Q: What does DFT-PBEsol give for cubic Ba$_2$ZrPbO$_6$ [No. 225] (+0.75% biaxial strain in the (111) plane)?
A: The energy relative to the unstrained structure is 1.178 meV/atom and the average in-plane normal stress (+ tensile, − compressive) is 1.888 GPa.

Task: estimate the revPBE+D3(BJ) result for LiF2H [R-3m] (-1% biaxial strain in the (0001) plane).
Answer: energy relative to the unstrained structure 0.436 meV/atom and average in-plane normal stress (+ tensile, − compressive) -0.811 GPa

Q: What does DFT-PBE give for Rb3K3Cu2O2 [P-4m2]?
A: The bulk elastic modulus is 15 GPa.

Q: What does DFT-PBE give for tetragonal Ba$_2$TiNbO$_6$ [No. 123] (-1% biaxial strain in the (001) plane)?
A: The average volume per atom is 13.4 Å³/atom.

When Si (Fd-3m) is measured, the Debye temperature is 640 K (bulk value).
Task: estimate the DFT-PBEsol result for hexagonal diamond silicon [No. 194].
Answer: Θ$_D$ (elastic) 619.0 K

Task: estimate the HSE06@PBE result for a sheet of InSe (-0.8% uniaxial strain in its plane, at right angles to a shortest lattice vector).
Answer: computed smallest valence-to-conduction band gap at the same k-point 2.129 eV

Q: What does DFT-HSE06 give for WMo3Te8 [P-6m2]?
A: The computed bandgap energy is 1.13 eV.

Task: estimate the PBE0@PBE result for a sheet of CdI$_2$ (cadmium iodide).
Answer: ionization potential 7.44 eV

Q: What does DFT-r2SCAN give for orthorhombic Sc$_2$Se$_3$ (scandium(III) selenide) [No. 62] (-1% biaxial strain in the (100) plane)?
A: The d$_{max}$ from Sc to its first coordination shell is 2.866 Å and the relative change in the (100) interplanar spacing is 0.765 %.

Q: What does DFT-PBE give for a sheet of WS2 (+1.6% uniaxial strain in its plane, at right angles to a shortest lattice vector)?
A: The E$_{vac}$ − E$_{CBM}$ is 3.98 eV.

In the lab, K2PdCl4 (P4/mmm) shows a volume of 28.77 Å³/atom (diffraction).
Q: What does DFT-PBEsol give for K2PdCl4 [P4/mmm]?
A: The average volume per atom is 28.6 Å³/atom.

Q: What does PET-OMat-S (machine-learned potential) give for trigonal Co$_7$Pd$_3$ [No. 156] (+1% uniaxial strain along [1-100])?
A: The average volume per atom is 12.4 Å³/atom.

Q: What does SevenNet-0 (machine-learned potential) give for KAlTi2O6 [Pmm2] (remark: doubtful: it relaxed to a cell whose proportions differ from the given one's by over 8%; without LO-TO splitting)?
A: The maximum zone-center phonon frequency (no LO-TO splitting) is 916 cm^-1.

Task: estimate the DFT-PBE result for orthorhombic Al$_4$P$_3$Sb [No. 38].
Answer: electron effective mass m* 0.31 mₑ

Task: estimate the LAK result for rhombohedral Li$_2$GeMoSe$_6$ [No. 148].
Answer: computed bandgap energy 0.00 eV

Task: estimate the DFT-r2SCAN result for monoclinic NiAl$_5$ [No. 12] (+3% biaxial strain in the (001) plane) (remark: doubtful).
Answer: energy relative to the unstrained structure 14.95 meV/atom

Task: estimate the DFT-r2SCAN result for tetragonal NbZr$_2$TiO$_8$ [No. 115] (remark: doubtful).
Answer: electronic density of states near the Fermi level (within about 0.4 eV) 0.285 states/eV per atom and DOS spin polarization near E$_F$ 35.80 %

Task: estimate the PBE+D3(BJ) result for trigonal VSe$_2$ (vanadium diselenide) [No. 164] (remark: not the ground state).
Answer: average volume per atom 18.8 Å³/atom

Q: What does PET-OMat-S+D3(BJ) (machine-learned potential) give for rhombohedral CdInAlO$_4$ [No. 160] (+6.75% shear strain between [11-20] and [0001])?
A: The energy relative to the unstrained structure is 4.087 meV/atom and the stress in shear is 1.552 GPa.

Q: What does r²SCAN+rVV10 give for trigonal MoSSe [No. 156]?
A: The formation energy is -0.90 eV atom⁻¹.

Task: estimate the PET-OMAD-S (machine-learned potential) result for orthorhombic Ga$_3$Al$_2$NSb$_4$ [No. 44].
Answer: average volume per atom 24.0 Å³/atom

Task: estimate the DFT-PBEsol result for orthorhombic Hf$_3$Zr$_2$N$_5$ [No. 71] (-4.5% uniaxial strain along [010], other dimensions held).
Answer: mean nearest-neighbour (NN) spacing 2.157 Å, minimum distance from Hf to its nearest neighbors 2.157 Å and d$_{max}$ from Hf to its first coordination shell 2.266 Å

Q: What does DFT-PBE give for tetragonal Pb$_5$STe$_4$ [No. 139]?
A: The electron effective mass m* is 0.19 mₑ.

Q: What does DFT-PBEsol give for tetragonal Sr$_2$ZrTiO$_6$ [No. 99]?
A: The unit-cell edge length a is 5.636 Å, the unit cell dimension c is 4.110 Å, the density is 5.219 g/cm³, the mean nearest-neighbour (NN) spacing is 2.079 Å, the minimum distance from O to its nearest neighbors is 1.813 Å and the d$_{max}$ from O to its first coordination shell is 2.102 Å.